* spinel cobalt rhodite: PBEsol+U largest local magnetic moment (spin contribution) 2.641 μB; vs measured: ordered moment = 3.11 μB (cubic spinel, for Co, 4 K, neutron powder diffraction)
* CrMoN2 (P-3m1), +1.5% biaxial strain in the (0001) plane: DFT-PBE (remark: doubtful) density of states within about 0.2 eV of the Fermi energy 0.707 states/eV per atom, mean Fermi velocity ⟨v_F⟩ 4.172 10⁵ m/s, E(ε) − E(0) 7.972 meV atom⁻¹, mean in-plane stress σ_∥ (positive = tensile) 9.147 GPa